First-principles data

| compound | space group | system | theory | remark | result | observed |
|---|---|---|---|---|---|---|
| Hf4TiV2N7 | R3m | - | PBEsol | not the ground state; doubtful | unit-cell edge length a 3.093 angstrom; cell length c 52.17 angstrom | - |
| LaAgZn2 | Pnma | - | r2SCAN | - | unit-cell edge length a 7.075 angstrom; cell length b 4.537 angstrom; cell length c 10.38 angstrom; mass density 7.527 g cm⁻³; mean nearest-neighbor separation 2.761 angstrom; minimum interatomic distance 2.624 angstrom | - |
| rutile TiO2 | - | Ce atom occupying a Ti lattice site, sublattice concentration 1/8 | PBEsol | - | unit-cell edge length a 4.703 angstrom; cell length c 3.026 angstrom; mean distance between the dopant and its 6 nearest neighbours 2.199 angstrom; change in average atomic volume 7.894 % | - |
| Zr2Ni2P3 | P-1 | Al substituting for Ni (site 1 of 2), 1 in 8 | r2SCAN | - | unit-cell edge length a 3.649 angstrom; cell length b 7.017 angstrom; cell length c 8.915 angstrom; mean distance between the dopant and its 4 nearest neighbours 2.324 angstrom; change in average atomic volume 1.728 % | - |
| HfZr3Sn2N2 | P3m1 | - | r2SCAN | - | unit-cell edge length a 3.291 angstrom; cell length c 14.62 angstrom | - |
| Ba2HfSe4 | P21/m | Lu atom occupying a Hf lattice site, sublattice concentration 1/4 | r2SCAN | - | unit-cell edge length a 7.573 angstrom; cell length b 7.044 angstrom; cell length c 9.309 angstrom; mean distance between the dopant and its 4 nearest neighbours 2.618 angstrom; change in average atomic volume -0.868 % | - |
| K2CuP | Cmcm | - | r2SCAN | - | unit-cell edge length a 9.848 angstrom; cell length b 7.399 angstrom; cell length c 5.712 angstrom | - |
| CoBiAsO5 | P-1 | - | r2SCAN | - | unit-cell edge length a 5.250 angstrom; cell length b 6.840 angstrom; cell length c 6.853 angstrom | - |
| TaIr | Pmma | - | r2SCAN | - | unit-cell edge length a 13.78 angstrom; cell length b 2.862 angstrom; cell length c 4.826 angstrom | a = 13.661, b = 2.83, c = 4.803 Å (diffraction, on the paper's own axes) |
| MgIn2Se4 | I-4 | I atom occupying a Se lattice site, sublattice concentration 1/20 | r2SCAN | - | unit-cell edge length a 5.900 angstrom; cell length c 11.87 angstrom; mean distance between the dopant and its 3 nearest neighbours 2.959 angstrom; change in average atomic volume 2.165 % | - |
| Mg2BeCdS4 | R3m | In atom occupying a Cd lattice site (site 1 of 2), sublattice concentration 1/6 | r2SCAN | - | unit-cell edge length a 3.884 angstrom; cell length c 78.32 angstrom; mean distance between the dopant and its 4 nearest neighbours 2.615 angstrom; change in average atomic volume 0.490 % | - |
| TaIrCu4 | F-43m | Ag atom occupying a Cu lattice site, sublattice concentration 1/16 | r2SCAN | - | unit-cell edge length a 6.757 angstrom; mean distance between the dopant and its 6 nearest neighbours 2.448 angstrom; change in average atomic volume 2.033 % | - |
| Ti2Co7 | - | (001) film, about 12 Å thick | PBEsol | - | unit-cell edge length a 4.385 angstrom; cell length b 8.113 angstrom; mean nearest-neighbor separation 2.345 angstrom; vertical height h between the lowest and highest atoms 9.790 angstrom | - |
| Ag2ZnGeSe3Te | Amm2 | - | r2SCAN | - | unit-cell edge length a 8.002 angstrom; cell length b 8.394 angstrom; cell length c 12.56 angstrom; mass density 5.656 g cm⁻³; mean nearest-neighbor separation 2.482 angstrom; average distance between Zn and its 4 nearest neighbours 2.537 angstrom | - |
| Mg2TiO4 | Pbam | Nb atom occupying a Ti lattice site, sublattice concentration 1/4 | r2SCAN | - | unit-cell edge length a 5.113 angstrom; cell length b 9.633 angstrom; cell length c 2.950 angstrom; mean distance between the dopant and its 6 nearest neighbours 2.009 angstrom; change in average atomic volume 1.848 % | - |
| Ag2BiAlS4 | Pmn21 | P atom occupying a S lattice site (site 1 of 3), doped with 6.25% phosphorus | r2SCAN | - | unit-cell edge length a 8.910 angstrom; cell length b 6.741 angstrom; cell length c 6.373 angstrom; mean distance between the dopant and its 4 nearest neighbours 2.474 angstrom; change in average atomic volume 0.228 % | - |
| In2GaAs3 | Pm | S atom occupying an As lattice site (site 3 of 6), sublattice concentration 1/12 | r2SCAN | - | unit-cell edge length a 7.356 angstrom; cell length b 4.218 angstrom; cell length c 10.31 angstrom; mean distance between the dopant and its 4 nearest neighbours 2.617 angstrom; change in average atomic volume 0.624 % | - |
| Ca4Zr3TaN8 | R-3m | - | r2SCAN | - | unit-cell edge length a 6.541 angstrom; cell length c 16.72 angstrom | - |
| Ti2InN MAX phase | - | - | r2SCAN | - | unit-cell edge length a 3.073 angstrom; cell length c 14.04 angstrom | a = 3.07, c = 13.97 Å (hexagonal) |
| ZrNbSn | I4/mmm | Sb substituting for Sn, 1 in 10 | r2SCAN | - | unit-cell edge length a 4.052 angstrom; cell length c 15.53 angstrom; mean distance between the dopant and its 9 nearest neighbours 2.925 angstrom; change in average atomic volume -0.050 % | - |
| TaFePt2 | I4/mmm | - | PBEsol | - | unit-cell edge length a 3.829 angstrom; cell length c 7.897 angstrom; mass density 17.99 g cm⁻³; mean nearest-neighbor separation 2.707 angstrom; minimum interatomic distance 2.707 angstrom | - |
| Ti3AlC | Pm-3m | Zr atom occupying a Ti lattice site, sublattice concentration 1/24 | r2SCAN | - | unit-cell edge length a 4.184 angstrom; mean distance between the dopant and its 2 nearest neighbours 2.194 angstrom; change in average atomic volume 1.223 % | - |
| HfTiTe4 | Imma | - | r2SCAN | - | unit-cell edge length a 7.947 angstrom; cell length b 8.098 angstrom; cell length c 11.30 angstrom | - |
| VTaMo2O10 | P4mm | Nb atom occupying a Mo lattice site, sublattice concentration 1/4 | r2SCAN | - | unit-cell edge length a 6.903 angstrom; cell length c 4.001 angstrom; mean distance between the dopant and its 4 nearest neighbours 1.843 angstrom; change in average atomic volume 0.847 % | - |
| Ba2CdSb2 | Ibam | Li atom occupying a Cd lattice site, doped with 10% lithium | r2SCAN | - | unit-cell edge length a 7.375 angstrom; cell length b 14.45 angstrom; cell length c 7.167 angstrom; mean distance between the dopant and its 4 nearest neighbours 2.931 angstrom; change in average atomic volume -0.444 % | - |
| Sn5GeSe6 | C2/m | - | r2SCAN | - | unit-cell edge length a 7.307 angstrom; cell length b 12.63 angstrom; cell length c 7.294 angstrom; mass density 5.963 g cm⁻³; mean nearest-neighbor separation 2.915 angstrom; conventional unit-cell parameter β 109.4 ° | - |
| Mg2AgO6I | R3 | - | r2SCAN | - | unit-cell edge length a 5.304 angstrom; cell length c 14.51 angstrom | - |
| Sc5InAl2 | I4/mcm | Ti atom occupying a Sc lattice site (6-fold site), sublattice concentration 1/20 | r2SCAN | - | unit-cell edge length a 7.617 angstrom; cell length c 12.05 angstrom; mean distance between the dopant and its 6 nearest neighbours 2.893 angstrom; change in average atomic volume -1.400 % | - |
| CaCo2SiGe | I4mm | Zn atom occupying a Si lattice site, sublattice concentration 1/5 | r2SCAN | - | unit-cell edge length a 3.920 angstrom; cell length c 10.09 angstrom; mean distance between the dopant and its 4 nearest neighbours 2.379 angstrom; change in average atomic volume 1.121 % | - |
| CsCaHF2 | P4/mmm | - | r2SCAN | - | unit-cell edge length a 4.523 angstrom; cell length c 4.560 angstrom | - |
| Fe3Pt4PdNi4 | Pm | - | r2SCAN | - | unit-cell edge length a 5.254 angstrom; cell length b 3.800 angstrom; cell length c 8.205 angstrom | - |
| MgLa2SnO6 | R-3 | Ba atom occupying a La lattice site, sublattice concentration 1/6 | r2SCAN | - | unit-cell edge length a 5.724 angstrom; cell length c 13.80 angstrom; mean distance between the dopant and its 3 nearest neighbours 2.641 angstrom; change in average atomic volume 1.333 % | - |